C<sub>5</sub>H<sub>4</sub>N<sub>2</sub>O<sub>3</sub>S<sub>2</sub> [P-1, no. 2], biaxially strained by -2.4% in the (001) plane by r2SCAN+D3(BJ) => volume 10.6 Å³/atom; vs experiment: unstrained C5H4N2O3S2 (P-1): volume 11.38 Å³/atom (293 K, diffraction)
alpha-B [R-3m] by DFT-PBEsol => volume 7.2 Å³/atom; vs experiment: volume 7.32 Å³/atom (diffraction)
Bi1 Lu2 N1 [P4/nmm, no. 129], P = 2 GPa by DFT-PBEsol => volume 20.7 Å³/atom
Ag2 Co1 Cu2 [I4/mmm, no. 139], biaxially strained by +1% in the (001) plane by PET-OMat-S (machine-learned potential) => volume 14.1 Å³/atom
Zr2Zn3Al3 [Pmmm], -0.75% biaxial strain in the (100) plane by DFT-PBEsol => volume 16.2 Å³/atom
Cd1 Mg5 [Amm2, no. 38] by BLYP => volume 22.9 Å³/atom
Ba3 Sb2 Si2 [Immm, no. 71] by DFT-r2SCAN => volume 34.6 Å³/atom
Pb2SnO4 [I4/mmm], at 3 GPa by CHGNet 0.3.0 (machine-learned potential) => volume 15.2 Å³/atom
lead tetrafluoride (PbF<sub>4</sub>) [C2/c, no. 15] by rVV10 (remark: doubtful: two programs disagree under rVV10) => volume 12.9 Å³/atom; vs experiment: PbF4 (I4/mmm): volume 14.48 Å³/atom (diffraction)
L12 TaCo<sub>3</sub>, +1.5% strain applied along the [111] axis by PET-OMAD-S (machine-learned potential) => volume 11.7 Å³/atom; vs experiment: unstrained TaCo3 (Pm-3m): volume 12.36 Å³/atom (diffraction)
Cl1 H4 In1 Na2 O4 [P4/nmm, no. 129] by DFT-PBEsol => volume 13.1 Å³/atom
quicklime (CaO) [P6<sub>3</sub>/mmc, no. 194] by DFT-r2SCAN => volume 13.9 Å³/atom; vs experiment: CaO (Fm-3m): volume 13.92 Å³/atom (298 K, diffraction)
Sc2FeAl4Sn2 [I4/mmm] by DFT-HSE06 => volume 18.7 Å³/atom
Hf2 Ir1 Pd1 Si2 [Pmc2<sub>1</sub>, no. 26] by DFT-PBEsol => volume 15.6 Å³/atom
Ba1 Bi2 O5 Pd1 [P4/mbm, no. 127] by DFT-PBEsol => volume 14.8 Å³/atom
Co4Ni [Immm], -1.6% biaxial strain in the (100) plane by PET-OMat-S (machine-learned potential) => volume 10.6 Å³/atom